monoclinic CsNiSnO$_4$ in P2$_1$ by PBE+U → mean atomic volume 20.1 Å^3/atom
monoclinic GaAlO$_3$ in Cm, -0.75% biaxial strain in the (100) plane by DFT (PBEsol) → longest center-to-vertex distance in the Ga coordination polyhedron 2.048 angstrom, lattice strain perpendicular to the (100) planes 0.912 %
hexagonal K$_5$NiAs$_2$ in P6$_3$/mmc by DFT (PBE) → magnetic moment 0.13 μ_B/atom
L12 SnPd$_3$ by BLYP → longitudinal wave speed c$_L$ in a polycrystal 3.969 km s⁻¹, aggregate shear-wave velocity V$_S$ 1.924 km s⁻¹, Debye temperature Θ$_D$ from the average sound velocity 246.6 K
trigonal ordered W$_{0.5}$Mo$_{0.5}$S$_{1.5}$Te$_{0.5}$ in P3m1 by HSE06@PBE → computed energy band gap 0.58 eV
cubic Ge$_2$SnTiO$_6$ in Fm$\bar{3}$m, at 3 GPa by DFT (PBEsol) → mean atomic volume 11.9 Å^3/atom
trigonal LuY$_2$Ni$_3$Sb$_3$ in P3m1, +1% uniaxial strain along [11-20] by PET-MAD-S 1.6+D3(BJ) (machine-learned potential) → strain energy 0.833 meV/atom, uniaxial stress (tension positive) 1.374 GPa
Rb3CrBr6 in I4/mmm, at 2 GPa by AM05 → maximum local spin moment 2.827 Bohr magnetons
hexagonal ScB$_3$N$_4$ in P$\bar{6}$m2 by PET-OMat-S (machine-learned potential) (remark: doubtful: it includes the strain energy of another functional's geometry) → formation energy 0.15 eV atom⁻¹
tetragonal Pb$_3$STe$_2$ in I4/mmm by PET-MAD-S 1.6 (machine-learned potential) → minimum optical phonon frequency ω$_{min}$ at the Γ point (imaginary modes negative) -97.11 cm-1
villiaumite (sodium fluoride) by PBE0 → computed lowest direct bandgap 9.179 eV [expt.: optical gap 10.6 eV (lowest absorption peak)]
rock-salt cadmium selenide, started as rocksalt by PBE+D3(BJ) → longitudinal wave speed c$_L$ in a polycrystal 3.961 km s⁻¹, aggregate shear-wave velocity V$_S$ 2.103 km s⁻¹, Debye temperature Θ$_D$ from the average sound velocity 247.6 K [expt.: CdSe (P63mc): longitudinal speed of sound 3.68 km/s (polycrystal, 295 K, ultrasonic pulse-echo), transverse speed of sound 1.54 km/s (300 K), Debye temperature 182 K]